According to EAM (force field), NiFe (P4/nmm) (remark: doubtful: it relaxed to a cell whose proportions differ from the given one's by over 8%) has a V/N of 10.7 A^3/atom. In the lab, NiFe (P4/mmm) shows a volume of 11.49 Å³/atom (diffraction).

According to r2SCAN+rVV10, NbW3Se6Te2 (P3m1) has a density of states within about 0.4 eV of the Fermi energy of 0.241 states/eV per atom.

At the LDA level, a neutral V_Cs center in CsKIn2I4 (P2/m) (32-atom cell, from the pure elements) (remark: doubtful: it includes the strain energy of another functional's geometry) shows a ΔEf of 3.56 eV.

According to HSE06, a (0001) film of RuIr2Co2 (about 10 Å thick (on the ordered crystal's own axes), with Ag for the outermost Ir) has a density of states within about 0.2 eV of the Fermi energy of 0.351 states/eV per atom, a spin polarization P close to the Fermi level of -16.62 % and a largest local spin magnetic moment μ_spin of 2.109 Bohr magnetons.

At the HSE12+SOC level, the (110) surface plane of Ca2Ta2O7 (C2/m) (5.4 Å film) shows an ionization potential of 8.17 eV.

At the LDA level, a 2D sheet of Na2HfI6 (R-3) (3 layers) shows an ionization potential of 6.63 eV.

At the PBEsol level, RhPt4Cu7 (P-3m1) shows a density of states within about 0.4 eV of the Fermi energy of 0.562 states/eV per atom.

According to r²SCAN, the (110) surface of NdN (Fm-3m) (3.5 Å film) has a total magnetic moment per atom of 1.50 Bohr magnetons per atom.

At the r²SCAN level, the (110) surface plane of Ti4MoIr5 (P4/mmm) (4.0 Å film) shows a calculated VBM–CBM gap of 0.00 eV.

According to HSE06, the (010) surface of Au3In5Sn (Imm2) (13.9 Å film) has a density of states within about 0.2 eV of the Fermi energy of 0.355 states/eV per atom.

According to optB86b-vdW, the (100) surface plane of ZnTiO3 (P-1) (9.9 Å film) has an electron affinity χ of 3.40 eV.

At the r²SCAN level, the (100) surface plane of TaRh2Ni (I4/mmm) (3.9 Å film) shows a calculated VBM–CBM gap of 0.00 eV.

According to HSEsol, La4SnSbSe2 (P2/m) (remark: doubtful) has a density of states within about 0.4 eV of the Fermi energy of 0.259 states/eV per atom.

At the r²SCAN level, KFeAlH6 (C2) shows an electron effective mass of 1.44 mₑ.

According to LDA, a Sn_Al center (site 6 of 6) in GaAl6P2As5 (R3m) (1 in 18) (remark: doubtful) has a net spin magnetisation per cell of 0.207 Bohr magnetons and a largest local spin magnetic moment μ_spin of 0.042 Bohr magnetons.

At the PET-OMAD-S (machine-learned potential) level, BeCuAgCl4 (I-4) shows an E_form of -0.87 eV per atom.

At the r²SCAN level, the (101) surface plane of La3Ti2N6 (I4/mmm) (3.9 Å film) shows a mean NN distance of 2.062 Å, a film thickness (nucleus to nucleus) of 3.148 Å and a smallest interatomic separation of 1.853 Å.

According to r2SCAN+rVV10, the (100) surface plane of Ti2Ru (I4/mmm) (4.6 Å film) has a density of states within about 0.2 eV of the Fermi energy of 1.305 states/eV per atom.

At the r2SCAN+rVV10 level, a neutral Ru interstitial in Zr2RuGe2 (P4/mbm) (30-atom cell, from the pure elements) shows a ΔEf of 1.50 eV.

At the PBEsol level, K3CrH6 (Fm-3m) (remark: without LO-TO splitting) shows a maximum zone-center phonon frequency (no LO-TO splitting) of 1636 cm-1.

According to SevenNet-0 (machine-learned potential), the (11-20) surface plane of Sc2AsS (R-3m) (13.1 Å film) has a surface energy per unit area of 0.88 J m⁻².

At the r²SCAN level, VMo2Mn3 (P4/mmm) (remark: doubtful: the cells may be in different spin or electronic states, so their differences needn't come from the stated change) shows an a-axis lattice constant of 3.016 Å, a length of lattice vector c of 9.224 Å, a ρ of 8.069 g/cm³, a mean NN distance of 2.620 Å and an average distance between Mo and its 8 nearest neighbours of 2.644 Å.

According to HSE06, a neutral Y vacancy (next to 4 Sc and 8 Y) in MgY2Sc (P4mm) (32-atom cell, from the pure elements) (remark: doubtful: it includes the strain energy of another functional's geometry) has a ΔEf of 2.32 eV.

At the PBEsol level, the (100) surface plane of CaCo2Sn2 (I4/mmm) (4.2 Å film) shows a calculated VBM–CBM gap of 0.00 eV.

At the r²SCAN level, a neutral V_Mg center in MgCu2 (P63/mmc) (36-atom cell) shows a mean outward displacement of first-shell atoms from the defect site of -0.025 Å and a max. displacement of host atoms of 0.205 Å.

According to r²SCAN, Li substituting for Fe (4-fold site) in Fe3O4 (I41/amd) (1 in 12) has a density of states within about 0.4 eV of the Fermi energy of 0.404 states/eV per atom, a spin polarization P close to the Fermi level of -99.58 %, a net spin magnetisation per cell of 53 Bohr magnetons and a largest local spin magnetic moment μ_spin of 4.016 Bohr magnetons.

At the HSE06 level, the (11-20) surface of FePtPdNi (R3m) (5.3 Å film) shows an E_vac − EF of 4.44 eV.

According to vdW-DF2, a Lu_Sr center in SrBi2O4 (C2/m) (1 in 4) (remark: doubtful: it includes the strain energy of another functional's geometry) has a substitution energy E_sub of -0.69 eV.

According to PBEsol, a neutral V_Au center in Ca2Au3Zn6 (P31m) (33-atom cell) has a density of states within about 0.4 eV of the Fermi energy of 0.421 states/eV per atom.

According to r2SCAN+D3(BJ), a 2D sheet of In3Ga5Se4S4 (Pm) (1 layer) has an E_form of -0.67 eV per atom.

According to BEEF-vdW, stannite-type Cu2HgSiTe4 has a calculated VBM–CBM gap of 0.16 eV.

At the r²SCAN level, the (110) surface plane of Mg2SeTe (P4/mmm) (11.4 Å film) shows an ionization potential of 5.48 eV.